[HSE06+D3] orthorhombic Se (#63): computed electronic band gap = 1.55 eV [expt.: Se (grey selenium): band gap = 1.8 eV (300 K)]
[r2SCAN+rVV10] monoclinic SrCaN4 (#5): electronic density of states near the Fermi level (within about 0.2 eV) = 0.431 states/eV per atom
[HSE] AlB2-type WB2 (P6/mmm): cell volume per atom = 8.7 Å^3/atom [expt.: volume = 8.03 Å³/atom (diffraction)]
[evGW0@r2SCAN] monoclinic MgIn2Se2Te2 (#5), (001) biaxial strain, ε = -3.6%: computed electronic band gap = 2.13 eV
[GGA-PBEsol] orthorhombic Cd3PbS3Se (#38): computed electronic band gap = 0.70 eV
[PET-OMat-S (machine-learned potential)] cubic PuPd3C (#221): lowest q = 0 optical phonon frequency ν_opt (minus sign if imaginary) = -72.00 cm-1
[r²SCAN] tetragonal Cs2AgCuBr6 (#139), (001) biaxial strain, ε = +3%: lattice constant a = 7.726 Å, c-axis lattice parameter = 11.25 Å, mass density = 4.534 g/cm³, average nearest-neighbour interatomic distance = 2.724 Å, shortest center-to-vertex distance in the Cs coordination polyhedron = 3.876 Å, distance from cesium to the furthest atom in its first coordination sphere = 3.934 Å
[r²SCAN] tetragonal Mo2RhAl (#123): formation enthalpy = -0.17 eV atom⁻¹
[r2SCAN-L] rhombohedral Hf4N3 (#166): electronic density of states near the Fermi level (within about 0.2 eV) = 0.330 states/eV per atom
[GGA-PBEsol] orthorhombic RuIr2Co (#47), parallel spin alignment: cell volume per atom = 13.0 Å^3/atom
[r²SCAN] tetragonal Pb3CdSe4 (#139): cell volume per atom = 28.0 Å^3/atom
[TPSS] Fe3Ge (Pm-3m), +3% biaxial strain in the (001) plane, other dimensions held: electronic density of states near the Fermi level (within about 0.2 eV) = 0.731 states/eV per atom, average v_F = 3.235 10⁵ m/s, near-E_F spin polarization = -3.61 %, largest single-site spin moment (m_max) = 2.471 μB [expt.: unstrained Fe3Ge (Pm-3m): ordered moment = 2.2 μB (for Fe, magnetization and Mossbauer spectroscopy)]